{"compound": "NaLiZnSnSe4", "space_group": "Pc", "system": "on the lattice of NaLiZnGeSe4", "method": "HSE06", "calculated smallest direct gap [eV]": 2.575}
{"compound": "CdIn₂O₆Sn", "space_group": "No. 148", "method": "r²SCAN", "calculated smallest direct gap [eV]": 1.564}
{"compound": "ordered In₀.₂₅Al₀.₇₅P₀.₇₅As₀.₂₅", "space_group": "No. 25", "system": "at 1.5 GPa", "method": "MN15", "calculated smallest direct gap [eV]": 3.378}
{"compound": "NOP", "space_group": "No. 9", "method": "HSE12s", "calculated smallest direct gap [eV]": 7.524}
{"compound": "Zr3N4", "space_group": "R-3m", "system": "-0.8% biaxial strain in the (0001) plane", "method": "r²SCAN", "calculated smallest direct gap [eV]": 1.523, "expt.": "unstrained Zr3N4 (cubic Th3P4 type, I-43d): band gap = 1.6 eV (direct; spectroscopy combined with theory, soft X-ray spectroscopy)"}
{"compound": "wurtzite TeZn", "space_group": "No. 186", "method": "DSH", "calculated smallest direct gap [eV]": 2.530, "expt.": "TeZn (P63mc): band gap = 2.3 eV (nanostructure, micro-photoluminescence of single nanowires at room temperature)"}
{"compound": "CdGaInSe₂Te₂", "space_group": "No. 5", "system": "at 2 GPa", "method": "r2SCAN+SOC", "calculated smallest direct gap [eV]": 1.347}
{"compound": "Br₂Cu₂HgI₂", "space_group": "No. 1", "method": "HSE03+SOC", "calculated smallest direct gap [eV]": 1.477, "hole mass (harmonic mean over directions) [m_e]": 0.583}
{"compound": "ordered Cs₀.₅Li₀.₅CuBr₂", "space_group": "No. 23", "method": "DD-RSH-CAM", "remark": "doubtful: the differences between the cells may be largely numerical noise or rounding", "calculated smallest direct gap [eV]": 6.505}
{"compound": "La₂O₅Se", "space_group": "No. 39", "method": "PBEsol", "calculated smallest direct gap [eV]": 3.639}
{"compound": "Ba₃Bi₂Ca₂O₂", "space_group": "No. 115", "system": "constrained to the Sr₃Ca₂Bi₂O₂ lattice", "method": "HSE06", "calculated smallest direct gap [eV]": 0.826}
{"compound": "RbSSeY", "space_group": "No. 160", "method": "HSE06", "calculated smallest direct gap [eV]": 3.764}
{"compound": "IrLiSe₂", "space_group": "No. 166", "method": "revPBE0", "calculated smallest direct gap [eV]": 2.604}
{"compound": "Cd2SnO4", "space_group": "Pbam", "system": "+2.4% biaxial strain in the (100) plane", "method": "evGW@r2SCAN", "calculated smallest direct gap [eV]": 1.826}
{"compound": "ordered Mg₀.₂Zn₀.₈Se₀.₄Te₀.₆", "space_group": "No. 119", "method": "HSE06", "calculated smallest direct gap [eV]": 2.085, "hole mass (harmonic mean over directions) [m_e]": 0.316}
{"compound": "Si₁₁Sn", "space_group": "No. 115", "method": "r²SCAN", "calculated smallest direct gap [eV]": 0.504}
{"compound": "CuFr₅O₂Te", "space_group": "No. 123", "system": "biaxial ε_∥ = -3%, (110) plane", "method": "HISS", "calculated smallest direct gap [eV]": 2.009}
{"compound": "HgPbSe2", "space_group": "P-4m2", "system": "+1% biaxial strain in the (110) plane", "method": "M11", "calculated smallest direct gap [eV]": 5.123}
{"compound": "GaPO4", "space_group": "F-43m", "method": "optB86b-vdW", "calculated smallest direct gap [eV]": 4.295, "expt.": "GaPO4 (P3121): band gap = 7.1 eV"}
{"compound": "CaIn₂P₂", "space_group": "No. 166", "system": "constrained to the SrIn₂P₂ lattice", "method": "r2SCANh", "calculated smallest direct gap [eV]": 1.015}
{"compound": "ordered InP₀.₂As₀.₈", "space_group": "No. 160", "method": "HISS", "calculated smallest direct gap [eV]": 0.834}
{"compound": "BiO₄P", "space_group": "No. 88", "method": "HSE06", "calculated smallest direct gap [eV]": 5.082}
{"compound": "CsPbBr3", "space_group": "Cmcm", "system": "+1.2% biaxial strain in the (010) plane", "method": "HSE06", "calculated smallest direct gap [eV]": 3.635}
{"compound": "MgCd2Zn3S6", "space_group": "P3m1", "method": "HSE06", "calculated smallest direct gap [eV]": 2.682}